BAlN2 (space group P3m1, trigonal) by PBEsol => atomic volume 8.2 Å³/atom
PtZnSi (space group P-62m, hexagonal), external pressure of 3 GPa by PBEsol => atomic volume 14.4 Å³/atom
PbGe5C2 (space group P3m1, trigonal), external pressure of 16 GPa by PBEsol => atomic volume 15.3 Å³/atom
Hf3TiO8 (space group Pmm2, orthorhombic) by SevenNet-l3i5 (machine-learned potential) => atomic volume 11.1 Å³/atom
BaTiO3 (space group P63/mmc) by PBE => atomic volume 15.0 Å³/atom; vs lab value: BaTiO3 (R3m): volume 12.84 Å³/atom (diffraction)
Al3As2Sb (space group Imm2) by PET-MAD-S 1.6 (machine-learned potential) => atomic volume 25.0 Å³/atom
Zn3TeO6 (space group R3, rhombohedral), under biaxial strain of -3.6% in the (0001) plane by SevenNet-l3i5 (machine-learned potential) => atomic volume 10.8 Å³/atom; vs lab value: unstrained Zn3TeO6 (C2/c): volume 11.32 Å³/atom (293 K, diffraction)
CoAuCu2Sn4 (space group P3m1, trigonal), external pressure of 4.5 GPa by revTPSS => atomic volume 17.8 Å³/atom
In2CH2 (space group I-4m2, tetragonal) by vdW-DF-cx => atomic volume 18.8 Å³/atom
Si2CGe (space group Pmn21) by revTPSS => atomic volume 14.7 Å³/atom
KLaHfNbO6 (space group F-43m, cubic) by MACE-MPA-0 (machine-learned potential) => atomic volume 13.7 Å³/atom
BaTaO3 (space group Pm-3m, cubic) by PBE => atomic volume 14.1 Å³/atom
Al3N2As (space group Imm2) by PBE+D4 => atomic volume 13.3 Å³/atom
ReIrCu2As6 (space group R-3, rhombohedral), external pressure of 4 GPa by PET-OMAD-S (machine-learned potential) => atomic volume 16.4 Å³/atom
Ta (space group Im-3m, cubic) by PBE => atomic volume 18.3 Å³/atom; vs lab value: volume 18.01 Å³/atom (diffraction)
Ti3Ta3C4Si2 (space group P3m1, trigonal), under biaxial strain of +3% in the (10-10) plane by SevenNet-0 (machine-learned potential) => atomic volume 13.0 Å³/atom
Ru4GeSi3 (space group R3, rhombohedral), under biaxial strain of -1.5% in the (0001) plane by PBEsol => atomic volume 13.0 Å³/atom
TaNbC (space group P3m1), -1.2% uniaxial strain along [1-100] by PET-OMAD-S (machine-learned potential) => atomic volume 13.6 Å³/atom
Cd2Mg2ZnTe5 (space group R3m) by LDA => atomic volume 32.1 Å³/atom
cubic SrVO3, alternating spin-up and spin-down (110) planes by PBE => atomic volume 11.5 Å³/atom; vs lab value: SrVO3 (Pm-3m): volume 11.32 Å³/atom (diffraction)
InAl3SbAs3 (space group R3m) by PBE => atomic volume 26.6 Å³/atom
AlNbTe4 (space group I222, orthorhombic) by rev-vdW-DF2 => atomic volume 34.7 Å³/atom
TaNbS5 (space group I4mm, tetragonal) by PBE => atomic volume 34.4 Å³/atom
TiPdSi2 (space group Pmc21, orthorhombic), -3.6% uniaxial deformation along [001] by SevenNet-l3i5 (machine-learned potential) (remark: doubtful: it relaxed to a cell whose proportions differ from the given one's by over 8%) => atomic volume 14.8 Å³/atom